- tetragonal AgBiOTe (space group P4/nmm, #129), shear strain of +0.75% between the [001] and [110] directions: r²SCAN (remark: without LO-TO splitting) highest phonon wavenumber at q = 0 (without LO–TO splitting) 374 cm-1
- rhombohedral ZnSiS3 (space group R-3, #148): GGA-PBEsol (remark: without LO-TO splitting) highest phonon wavenumber at q = 0 (without LO–TO splitting) 482 cm-1
- monoclinic K2ThSnSeS3 (space group Pm, #6): GGA-PBEsol (remark: without LO-TO splitting) highest phonon wavenumber at q = 0 (without LO–TO splitting) 275 cm-1
- orthorhombic BaMg2S3 (space group Immm, #71): GGA-PBEsol (remark: without LO-TO splitting) highest phonon wavenumber at q = 0 (without LO–TO splitting) 344 cm-1
- rhombohedral Zr3S2Se4 (space group R3, #146), -1% uniaxial strain parallel to [0001]: PET-OMat-S+D3(BJ) (machine-learned potential) (remark: without LO-TO splitting) highest phonon wavenumber at q = 0 (without LO–TO splitting) 309 cm-1
- tetragonal Sr4GeS5 (space group I4, #79), at 1 gigapascals: GGA-PBEsol (remark: without LO-TO splitting) highest phonon wavenumber at q = 0 (without LO–TO splitting) 246 cm-1
- rhombohedral Sn2Zn3SeTe4 (space group R-3m, #166): r2SCAN+rVV10 (remark: without LO-TO splitting) highest phonon wavenumber at q = 0 (without LO–TO splitting) 154 cm-1
- paramontroseite vanadium(IV) oxide, biaxial ε∥ = -2%, (001) plane: GGA-PBEsol (remark: without LO-TO splitting) highest phonon wavenumber at q = 0 (without LO–TO splitting) 658 cm-1 [measured: unstrained VO2 (low-temperature phase, P21/c): highest zone-centre phonon = 710 cm⁻¹ (infrared-active, E perpendicular to a_m, infrared spectroscopy)]
- trigonal AgLiZnTe2 (space group P3m1, #156): SevenNet-l3i5 (machine-learned potential) (remark: without LO-TO splitting) highest phonon wavenumber at q = 0 (without LO–TO splitting) 306 cm-1
- monoclinic ordered Si0.25Sn0.75O2 (space group C2/m, #12): GGA-PBEsol (remark: without LO-TO splitting) highest phonon wavenumber at q = 0 (without LO–TO splitting) 775 cm-1
- Na2SrPbCl6 (space group R3): PET-OMat-S (machine-learned potential) (remark: without LO-TO splitting) highest phonon wavenumber at q = 0 (without LO–TO splitting) 214 cm-1
- cubic NiZnGaAl (space group F-43m, #216): GGA-PBEsol (remark: without LO-TO splitting) highest phonon wavenumber at q = 0 (without LO–TO splitting) 253 cm-1
- In2GaAs3 (space group P3m1): r²SCAN (remark: without LO-TO splitting) highest phonon wavenumber at q = 0 (without LO–TO splitting) 258 cm-1
- orthorhombic HRhSe2 (space group Pmn2_1, #31), using the HRhS2 cell parameters: r2SCAN+D3(BJ) (remark: without LO-TO splitting) highest phonon wavenumber at q = 0 (without LO–TO splitting) 2298 cm-1
- hexagonal elemental nitrogen (N) (space group P6_3/mmc, #194), at 1.5 gigapascals: MACE-MPA-0+D3(BJ) (machine-learned potential) (remark: without LO-TO splitting) highest phonon wavenumber at q = 0 (without LO–TO splitting) 2434 cm-1 [measured: N2 (Pa-3) at ambient pressure: highest zone-centre phonon = 2328 cm⁻¹ (Raman)]
- trigonal Sr2CN2F2 (space group P-3m1, #164), -0.5% uniaxial strain parallel to [1-100]: r²SCAN (remark: without LO-TO splitting) highest phonon wavenumber at q = 0 (without LO–TO splitting) 2121 cm-1
- Al2Se3 (space group Cc), -1% biaxial strain in the (001) plane: r²SCAN (remark: without LO-TO splitting) highest phonon wavenumber at q = 0 (without LO–TO splitting) 428 cm-1
- ZrNb2Te6 (space group P-31m), on the lattice of ZrTi2Te6: r2SCAN+rVV10 (remark: without LO-TO splitting) highest phonon wavenumber at q = 0 (without LO–TO splitting) 228 cm-1
- orthorhombic ordered Ti0.5Hf0.5Ga0.5Al0.5 (space group Pmmm, #47), using the TiNbGaAl cell parameters: HSE (remark: without LO-TO splitting) highest phonon wavenumber at q = 0 (without LO–TO splitting) 341 cm-1
- YPdMgGe2 (space group I-4m2): MACE-MPA-0 (machine-learned potential) (remark: without LO-TO splitting) highest phonon wavenumber at q = 0 (without LO–TO splitting) 289 cm-1
- orthorhombic ordered Ga0.25In0.75N (space group Pmn2_1, #31): GGA-PBEsol (remark: without LO-TO splitting) highest phonon wavenumber at q = 0 (without LO–TO splitting) 620 cm-1
- rhombohedral CsTlO2 (space group R-3m, #166): SevenNet-0 (machine-learned potential) (remark: without LO-TO splitting) highest phonon wavenumber at q = 0 (without LO–TO splitting) 363 cm-1
- triclinic ordered CuHgScTe0.5S2.5 (space group P1, #1): HSE (remark: without LO-TO splitting) highest phonon wavenumber at q = 0 (without LO–TO splitting) 357 cm-1
- trigonal Ba3Au2Zn2As4 (space group P-3m1, #164), +1.5% uniaxial strain parallel to [1-100]: r²SCAN (remark: without LO-TO splitting) highest phonon wavenumber at q = 0 (without LO–TO splitting) 203 cm-1
- trigonal Al2TaC3 (space group P-3m1, #164), biaxial ε∥ = -2%, (10-10) plane: GGA-PBEsol (remark: without LO-TO splitting) highest phonon wavenumber at q = 0 (without LO–TO splitting) 689 cm-1
- La4PAsSb2 (space group P2/m), -1% uniaxial strain along [001]: PET-OMat-S (machine-learned potential) (remark: without LO-TO splitting) highest phonon wavenumber at q = 0 (without LO–TO splitting) 201 cm-1
- rhombohedral SrPdH2 (space group R-3m, #166), using the BaPdH2 cell parameters: PET-OMat-S (machine-learned potential) (remark: without LO-TO splitting) highest phonon wavenumber at q = 0 (without LO–TO splitting) 1770 cm-1
- In5P4Sb (space group Cm), +2% uniaxial strain along [100]: r²SCAN (remark: without LO-TO splitting) highest phonon wavenumber at q = 0 (without LO–TO splitting) 323 cm-1
- tetragonal Pt2CuAl (space group P4/mmm, #123): optPBE-vdW (remark: without LO-TO splitting) highest phonon wavenumber at q = 0 (without LO–TO splitting) 234 cm-1
- tetragonal caesium tetrachlorozincate (Cs2ZnCl4) (space group I4/mmm, #139): PBEsol+D3(BJ) (remark: without LO-TO splitting) highest phonon wavenumber at q = 0 (without LO–TO splitting) 227 cm-1
- monoclinic ordered Sc0.5In0.5WN3 (space group Pm, #6), biaxial ε∥ = -2%, (100) plane: r²SCAN (remark: without LO-TO splitting) highest phonon wavenumber at q = 0 (without LO–TO splitting) 989 cm-1
- Ba3CaTe4 (space group Cmmm), +2% biaxial strain in the (001) plane: r²SCAN (remark: without LO-TO splitting) highest phonon wavenumber at q = 0 (without LO–TO splitting) 151 cm-1